formula	space group	functional	calculated band gap [eV]	experimental value
MoTiNa2O6	C2	HSE06	4.13	-
W2Lu2O9	Cmc21	r2SCAN	2.37	-
Zr4O11H6	C2	DD-r²SCANH with spin-orbit coupling	6.67	-
Hg2GeSe4	I-4	HSE06	1.25	band gap = 1.17 eV (powder, UV-vis diffuse reflectance)